Simulation summary

[r²SCAN] NaCl-type cerium(III) nitride: incompressibility = 123 GPa [observed: bulk modulus = 153 GPa (X-ray diffraction under pressure)]
[r2SCAN+rVV10] Sb4Se3SI4 [Pm]: incompressibility = 21 GPa
[r²SCAN] FeAsS [P21/c]: incompressibility = 152 GPa [observed: bulk modulus = 123 GPa (powder, synchrotron X-ray diffraction in a diamond anvil cell to 28.2 GPa)]
[r²SCAN] HfPdH [Cmcm, orthorhombic]: incompressibility = 164 GPa
[r²SCAN] MnNi5 [Cmmm, orthorhombic]: incompressibility = 195 GPa
[r²SCAN] Sr2ScSbO6 [P21/c]: incompressibility = 159 GPa
[r2SCAN+rVV10] RuSbS [P21/c]: incompressibility = 148 GPa
[r2SCAN+U] Fe23O25 [P-1, triclinic]: incompressibility = 170 GPa [observed: Fe0.92O (alloy, rock-salt (B1), Fm-3m): bulk modulus = 147 GPa (298 K, isothermal, pressure derivative fixed at 4, diamond-anvil x-ray diffraction)]
[r²SCAN] Ba3P14 [P2_1/c, monoclinic]: incompressibility = 23 GPa
[r²SCAN] Ti3Al2O [P4_132, cubic]: incompressibility = 158 GPa
[r²SCAN] magnesium tin nitride (MgSnN2) [Pna2_1, orthorhombic]: incompressibility = 133 GPa
[r²SCAN] TmMn6InSn5 [P-6m2, hexagonal]: incompressibility = 68 GPa
[r²SCAN] Sr2Ca2As2O [I4/mmm, tetragonal]: incompressibility = 57 GPa
[r²SCAN] Ti6BeBi2 [P-62m, hexagonal]: incompressibility = 101 GPa
[r²SCAN] ZrAgIn [F-43m, cubic]: incompressibility = 100 GPa
[r²SCAN] Ca3Pd20Ge6 [Fm-3m]: incompressibility = 135 GPa
[r²SCAN] cobalt titanium trioxide (CoTiO3) [R-3, rhombohedral]: incompressibility = 197 GPa
[r²SCAN] Li2HgGeSe2S2 [C2, monoclinic]: incompressibility = 40 GPa
[r2SCAN+U+rVV10] europium(II) molybdate (EuMoO4) [I4_1/a, tetragonal]: incompressibility = 82 GPa
[r2SCAN+rVV10] In3S [R-3m, rhombohedral]: incompressibility = 45 GPa
[r²SCAN] Ta4N5 [I4/m, tetragonal]: incompressibility = 313 GPa
[r²SCAN] LaTi6O12 [C2/m, monoclinic]: incompressibility = 134 GPa
[r²SCAN] Y2NiOs3 [P6_3/mmc, hexagonal]: incompressibility = 196 GPa
[r²SCAN] Sr2Zn3Si [Fmmm, orthorhombic]: incompressibility = 45 GPa